NbN in Fm-3m, on the lattice of ZrN by PBEsol → K_0 194 GPa; vs measured: unstrained NbN (Fm-3m): bulk modulus 348 GPa
NaAuO in Cmme, orthorhombic by PBEsol → K_0 47 GPa
HfSiC₂ in P6₃mc, hexagonal by PET-OMat-S+D3(BJ) (machine-learned potential) → K_0 163 GPa
Mg₃ZnO₄ in Pm3̄m, cubic by SevenNet-0 (machine-learned potential) → K_0 149 GPa
antimony in P6/mmm, hexagonal by PBEsol → K_0 65 GPa; vs measured: Sb (R-3m): bulk modulus 41.1 GPa (298 K)
rock-salt lead sulfide, initial structure: rock salt by r2SCAN → K_0 61 GPa; vs measured: bulk modulus 58.6 GPa (galena, 298 K, adiabatic, from single-crystal constants)
Mn₆In₂CN in P4/mmm, tetragonal by PET-OMat-S (machine-learned potential) → K_0 74 GPa
Ga₄P₃As in I4̄2m, tetragonal by r2SCAN → K_0 84 GPa
W in Im-3m by SCAN → K_0 343 GPa; vs measured: bulk modulus 323.2 GPa (298 K, isothermal)
In₂PSb in P4̄m2, tetragonal by PBEsol → K_0 52 GPa
MoRe₃S₄Te₄ in R3m, rhombohedral by PET-MAD-S 1.6 (machine-learned potential) → K_0 70 GPa
Zn₂SeTe in P3m1, trigonal by PBEsol → K_0 56 GPa